DFT results

Crystal, Space group, System, lab value, Functional, Remark, Calculated band gap [eV]
PbRh, P63/mmc, on the lattice of RhSn, -, PBE, -, 0.00
Al2GaScAs4, I4/mmm, on the lattice of ScInAl2As4, -, PBEsol, -, 0.00
WIn6O12, R-3, +0.5% uniaxial strain along [1-100], -, PBEsol, -, 2.07
MoWSe2Te2, P3m1, -2.4% uniaxial strain along [1-100], -, GLLB-SC, -, 0.74
Al2Se3, Cc, -, band gap 3.1 eV, PBE+D3(BJ), -, 1.91
AgSb2AlSe5, P3m1, -, -, rev-vdW-DF2, -, 0.00
Ge2SbAlSe5, P3m1, +1.6% biaxial strain in the (0001) plane, -, vdW-DF-C09, -, 0.47
AlIn6BN2P6, Imm2, +2.25% uniaxial strain along [010], -, r2SCAN, -, 0.00
B2 TiPt, Pm-3m, at 3 GPa, -, PBEsol, -, 0.00
MoW3Se4Te4, Pmm2, +1.5% biaxial strain in the (010) plane, -, PBE0@PBE, -, 1.70
Sn3HfO8, Cmmm, -, -, HSE06@PBE, -, 3.71
Ni, -, at 12 GPa, "Ni (Fm-3m) at ambient pressure: band gap 0 eV (a metal, no gap)", PBE, -, 0.00
CuCaOS, Pmmm, at 5 GPa, -, PBEsol, -, 0.00
TiY3O6, P-62m, +1% biaxial strain in the (0001) plane, -, HSE03, -, 0.00
TaAlO4, Cmmm, -, -, GW (G0W0 from PBE), -, 3.54
cubic Y2O3, Ia-3, at 8 GPa, Y2O3 (Ia-3) at ambient pressure: band gap 5.6 eV (approximate value), HSE06@PBE, -, 5.99
Cu2CdTiTe4, I-42m, -, -, PBEsol, -, 0.28
Sn3CdO4, P4mm, -, -, HSE06@PBE, -, 0.72
Si, -, -, band gap 1.12 eV (diamond structure), HSE06, -, 1.21
TiTaCSi, R3m, at 1.5 GPa, -, LDA, -, 0.00
cubic As2O3, -, -, band gap 4.0 eV (senarmontite type), HSE06@PBE, -, 5.36
cubic LaAlO3, Pm-3m, +0.8% uniaxial strain along [111], unstrained LaAlO3 (perovskite): band gap 5.6 eV (d-state bandgap), PBE, -, 3.46
GaLuO3, P3m1, -, -, GW (G0W0 from PBE), doubtful, 0.25
CdZnS2, P3m1, -, -, HSE06@PBE, -, 2.43